With r²SCAN, we obtain for NaLiMnBr2Cl2 (space group Pm) a calculated energy gap of 3.1 eV.
With HSE06+D3(BJ), we obtain for HfMo2S6 (space group P-31m, trigonal) a calculated energy gap of 0.0 eV.
Calculations on the (010) facet of Pb4SnSe4Te (space group Cm, monoclinic) (4.3 Å slab) with HSE yield a calculated energy gap of 1.8 eV. As measured, bulk Pb4SnSe4Te (alloy, Fm-3m) has a band gap of 0.14 eV (300 K, handbook value).
Calculations on the (10-10) facet of Co5Pd (space group P-3m1, trigonal) (6.6 Å slab) with HSE yield a calculated energy gap of 0.0 eV.
Calculations on FeRh2Al3 (space group P4/mmm) with PBEsol+DMFT yield a calculated energy gap of 0.0 eV.
Calculations on Ta5TiFe2 (space group P-4m2, tetragonal) with HSE yield a calculated energy gap of 0.0 eV.
With GGA-PBEsol, we obtain for the (100) facet of Ti3Ge2 (space group P4/mbm, tetragonal) (13.5 Å slab) a calculated energy gap of 0.0 eV.
With HSE, we obtain for Al2PSb (space group I-42d, tetragonal) a calculated energy gap of 1.8 eV.
Calculations on the (010) facet of La3Rh2In3 (space group C2/m, monoclinic) (4.8 Å slab) with HSEsol yield a calculated energy gap of 0.0 eV.
Calculations on the (11-20) facet of HoCd2 (space group P6/mmm, hexagonal) (4.9 Å slab) with GGA-PBEsol yield a calculated energy gap of 0.0 eV.
With GW (G0W0 from PBEsol), we obtain for AlGa3TeS2Se (space group Cm, monoclinic) a calculated energy gap of 1.6 eV.
Calculations on Cs2Sr4BiSbO10 (space group C2/m, monoclinic) with evGW0@r²SCAN yield a calculated energy gap of 3.8 eV.
With optB88-vdW, we obtain for the (110) surface of LaAuCuGa2 (space group P4/nmm) (4.3 Å film) a calculated energy gap of 0.0 eV.
With rev-vdW-DF2, we obtain for the (110) facet of Cu4Si (space group I4/m, tetragonal) (11.9 Å slab) a calculated energy gap of 0.0 eV.
With r²SCAN, we obtain for SrMgZn (space group P4/nmm, tetragonal) a calculated energy gap of 0.0 eV.
With HSE, we obtain for CaYZn4 (space group Immm, orthorhombic) a calculated energy gap of 0.0 eV.
With vdW-DF3-opt2, we obtain for CaO4 (space group P2/m) a calculated energy gap of 0.0 eV.
Calculations on a slab cut parallel to the (10-10) plane of CaLa2Te3 (parent-cubic {211} orientation, thickness of about 12 Å, with replacement of the outermost lanthanum by yttrium) with HSE yield a calculated energy gap of 0.0 eV.
With HSE, we obtain for the (10-10) facet of Mg2Ir3Sb (space group P-3m1, trigonal) (3.8 Å slab) a calculated energy gap of 0.0 eV.
Calculations on the (100) facet of AgZnPS4 (space group I-4, tetragonal) (11.3 Å slab) with HSE yield a calculated energy gap of 3.6 eV. As measured, bulk AgZnPS4 (Pna21) has an optical gap of 2.76 eV (at an unstated temperature).
With r²SCAN, we obtain for the (100) facet of Ti3Ru4Al (space group I4/mmm, tetragonal) (6.4 Å slab) a calculated energy gap of 0.0 eV.
Calculations on the (110) surface of Ni4AgAl5 (space group P4/mmm) (6.1 Å film) with HSE yield a calculated energy gap of 0.0 eV.
With r²SCAN, we obtain for the (010) facet of In2PSb (space group Cm, monoclinic) (6.6 Å slab) a calculated energy gap of 0.7 eV.
Calculations on AgCuF6 (space group R-3, rhombohedral) with HISS yield a calculated energy gap of 3.5 eV.